First-principles data

r2SCAN+rVV10 gives the (110) facet of B2 ScAg (film thickness 9.6 Å) a work function φ of 3.80 eV.
PBEsol predicts that a Ga dopant on a Ge site (Ga_Ge) in a sheet of Ge1 S2 (12.5% Ga-doped) has a distance between the outermost atomic planes of 2.962 angstrom, an average distance from the dopant site to its 4 nearest neighbors of 2.304 angstrom and a change in the in-plane area per atom of -0.683 %.
LDA predicts that the (11-20) surface of YSc2AlN4 (space group R3m) (4.7 Å film) has a theoretical direct band gap of 1.167 eV.
PBE+D3(BJ) predicts that Hg2SiO4 (space group Fddd) has a length of lattice vector a of 6.531 angstrom, a lattice parameter b of 10.85 angstrom and a length of lattice vector c of 11.38 angstrom.
PBE+D3(BJ) gives an As dopant on a S site (As_S) (site 2 of 3) in ordered SnS1.5Se0.5 (space group C2/m) (8.33% As-doped) a length of lattice vector a of 24.55 angstrom, a lattice parameter b of 3.730 angstrom, a length of lattice vector c of 6.370 angstrom, an average distance from the dopant site to its 3 nearest neighbors of 2.733 angstrom and a per-atom volume change ΔV/V0 of 0.504 %.
LDA predicts that the (100) facet of As1 Nb1 P1 (space group C2/m) (film thickness 8.0 Å) has a work function φ of 4.72 eV.
PBEsol predicts that the (001) facet of c-TiS2 (film thickness 9.8 Å) has a CBM depth below vacuum of 5.81 eV.
HSEsol predicts that ordered TiCl1.5I1.5 (space group Pm) has a total magnetic moment per atom of 0.00 μ_B/atom.
SevenNet-l3i5 (machine-learned potential) gives Na2TaNbO6 (space group C2) a θD from elastic constants of 310.5 K.
LDA gives an Au dopant on a Pd site (Au_Pd) in palladium sulfide (PdS2) (space group Pbca) (1 of 8 replaced) (remark: doubtful) a DOS near EF (about ±0.4 eV) of 0.324 states/eV per atom.
SevenNet-0 (machine-learned potential) predicts that MgCd3ZnTe5 (space group R3m) has an E_f of -0.56 eV atom⁻¹.
PBEsol predicts that tantalum tungsten molybdenum silicide (TaWMo2Si8) (space group Cmm2) has an E_f of -0.53 eV atom⁻¹.
rigid-ion Morse (force field) gives Ge1 O8 Ti3 (space group P3m1) (remark: doubtful: the cell and its end members may not have kept one structure) a mixing energy relative to TiO2 and GeO2 in the P63/mmc structure of 2.399 meV/atom.
PBE gives the (11-20) facet of lead sulfide (PbS) (space group P63mc) (film thickness 4.1 Å) an ionization potential (IP) of 4.84 eV. In experiments on PbS (Fm-3m), the ionisation energy is 5 eV (photoemission threshold).
PBE0 gives a neutral Mo-on-Se antisite in Mo2S2SeTe (space group P3m1) (24-atom cell) a theoretical max. energy gap near EF of 1.329 eV, a theoretical electronic gap between occupied and empty levels of 1.329 eV, a total magnetic moment per cell of 2 μB and a maximum local spin moment of 2.267 μB.
PBEsol gives the (100) surface of Ga3Al2PSb4 (space group Imm2) (8.5 Å film) a CBM depth below vacuum of 4.32 eV.
PBE gives a Zr dopant on a Sr site (Zr_Sr) in CsCl-type SrCd (12.5% Zr-doped) a DOS near EF (about ±0.4 eV) of 0.754 states/eV per atom.
PBE gives nickel tungsten oxide (NiWO4) (space group P2/c) a maximum local spin moment of 1.583 μB. In experiments on it, the ordered moment is 2.25 μB (for Ni, by neutron diffraction, on a single crystal).
revPBE+D3(BJ) predicts that In2SeS (space group P-3m1) has a minimum optical phonon frequency ω_min at the Γ point (imaginary modes negative) of 23.05 cm⁻¹.
LDA predicts that a neutral H interstitial in ScSb3Se4Te2 (space group Cm) (30-atom cell, from the pure elements) (remark: doubtful: it includes the strain energy of another functional's geometry) has a defect formation enthalpy ΔHf of 0.66 eV.
LDA predicts that a Sb dopant on an As site (Sb_As) (site 3 of 5) in ordered ZrAs1.25P0.75 (space group Pm) (20% Sb-doped) has a DOS near EF (about ±0.4 eV) of 0.200 states/eV per atom.
PBEsol gives the (100) facet of intermetallic GaAl5 (space group C2/m) (film thickness 12.1 Å) a work function φ of 4.25 eV.
LDA predicts that the (11-20) facet of intermetallic CoAg (space group P-6m2) (film thickness 5.3 Å) has a DOS near EF (about ±0.2 eV) of 1.085 states/eV per atom, a spin polarization around the Fermi energy of -61.51 % and a maximum local spin moment of 1.649 μB.
PBEsol gives a sheet of InS a CBM depth below vacuum of 4.49 eV.